Simulation summary

1. α-CaF2: AM05 theoretical direct band gap 7.633 eV [experimental value: smallest direct gap = 12.1 eV (far-UV reflectance)]
2. delafossite CuInO2 (R-3m), +1% biaxial strain in the (10-10) plane: HSEsol theoretical direct band gap 2.458 eV
3. Pt2HgS3 (P-3m1), cell parameters taken from Pt2HgSe3: PBE theoretical E_gap 0.0 eV
4. MoSeTe (P-6m2), ε_biax = -2.4% in the (0001) plane: PBEsol theoretical E_gap 0.3 eV
5. ZnSiS3 (R3c): RPBE direction-averaged hole mass m_h (harmonic mean) 0.674 mₑ
6. NaBiTi2O6 (P4/mmm): PBEsol (remark: doubtful) CBM effective mass 0.67 mₑ
7. TiMo2 (I4/mmm): PET-OMAD-S (machine-learned potential) elastic constant C44 53.30 GPa, VRH Poisson's ratio 0.347, longitudinal wave velocity of the polycrystalline aggregate 5.667 km/s, shear sound speed (polycrystalline) 2.744 km/s, θ_D from elastic constants 369.5 K
8. HgPSe2S, sheet: r²SCAN VBM depth below vacuum 6.1 eV
9. NbRh (Pmma): r²SCAN cell parameter a 4.579 Å, b lattice parameter 2.811 Å, c lattice constant 4.888 Å, crystal density 10.34 g/cc, nearest-neighbor distance averaged over all atoms 2.742 Å [experimental value: a = 4.51, b = 2.813, c = 4.808 Å (diffraction, on the paper's own axes)]
10. Mn3Co3Ni2N2 (P-4m2): PET-OMat-S (machine-learned potential) bulk modulus K 109 GPa
11. ReRu (P3m1): WC mean density of states in a window of roughly ±0.2 eV centred on E_F 0.755 states/eV per atom
12. 2H-WSSe, sheared by +3.6% between the [0001] and [11-20] axes: LDA strain energy 1.558 meV per atom, τ 0.730 GPa
13. RuIr3Ni2Si3 (P3m1), uniaxially strained by -1% along [0001]: r²SCAN volume per atom 14 Å³/atom
14. AgCu (P3m1): PET-OMAD-S (machine-learned potential) volume per atom 14 Å³/atom
15. In2SeS (R3m), +1.5% uniaxial strain along [0001], other dimensions held: LDA lowest optical phonon frequency at Γ (imaginary shown as negative) 42.32 cm^-1
16. HfTiGeSi3 (C2), ε_biax = -2.4% in the (010) plane: PET-OMat-S (machine-learned potential) strain energy 20.80 meV per atom, mean in-plane stress σ_∥ (positive = tensile) -9.245 GPa